DFT results

Compound & Symmetry & Case & Method & Remark & Result & lab value \\
\hline
monoclinic Ag1 Ca1 S3 Y1 & P2_1/m & - & DFT-HSE06 & - & calculated widest gap near the Fermi level 1.928 eV; calculated gap between filled and empty levels 1.928 eV & - \\
orthorhombic Ta5 Ti1 W6 & Immm & - & MACE-MPA-0 (machine-learned potential) & - & shear modulus (Hill average) 83.64 GPa; Young's modulus (Hill average) 226.7 GPa; Poisson's ratio (Hill average) 0.355; longitudinal speed of sound in a polycrystal 4.715 km/s; transverse speed of sound in a polycrystal 2.233 km/s; elastic Debye temperature 291.1 K & - \\
trigonal Ba3 Nb2 O9 Ti1 & P-3m1 & V_Ba^{×} defect (site 1 of 2), 30-site supercell & DFT (LDA) & - & density of states within about 0.4 eV of the Fermi level 0.176 states/eV per atom & - \\
tetragonal Re1 S1 Se1 & I-4m2 & - & WC & - & calculated widest gap near the Fermi level 0.350 eV; calculated gap between filled and empty levels 0.350 eV & Re1 S1 Se1 (alloy, P-1): optical gap 1.39 eV (exciton peak in optical absorption) \\
trigonal Ga2 Y3 Zn1 & P-3m1 & V_Y^{×} defect (next to 5 Ga and 3 Zn), 36-site supercell & HSE12s & - & density of states within about 0.4 eV of the Fermi level 0.509 states/eV per atom & - \\
rhombohedral Au2 In1 Sb1 (11-20) & R-3m & 10.4 Å slab & PBEsol+D3(BJ) & doubtful: it includes the strain energy of another functional's geometry & surface energy 1.17 J/m² & - \\
hexagonal As1 Cu1 Sr1 (11-20) & P-6m2 & 8.3 Å slab & DFT-r2SCAN & - & mean distance to the nearest neighbour 2.564 Å; distance between the film's outermost nuclei 6.343 Å; shortest distance between two atoms 2.296 Å & - \\
monoclinic Al1 I1 Se1 & C2/m & - & HISS & - & calculated widest gap near the Fermi level 3.104 eV; calculated gap between filled and empty levels 3.104 eV & - \\
tetragonal Fe1 Pb2 Rh4 Zn1 & P4/mmm & - & BEEF-vdW & - & magnetic moment 0.49 μB per atom & - \\
orthorhombic Co4 Ga1 Mn2 V1 & Amm2 & - & DFT-r2SCAN & doubtful & formation energy -0.28 eV per atom & - \\
monoclinic As5 S1 Y6 & C2/m & V_Y^{×} defect (site 2 of 2), 36-site supercell & r2SCAN+rVV10 & - & density of states within about 0.4 eV of the Fermi level 0.132 states/eV per atom & - \\
Ca3Pt6B2Si & C2/m & neutral B interstitial, 36-atom cell, from the pure elements & DFT-HSE06 & doubtful: it includes the strain energy of another functional's geometry & formation energy 2.32 eV & - \\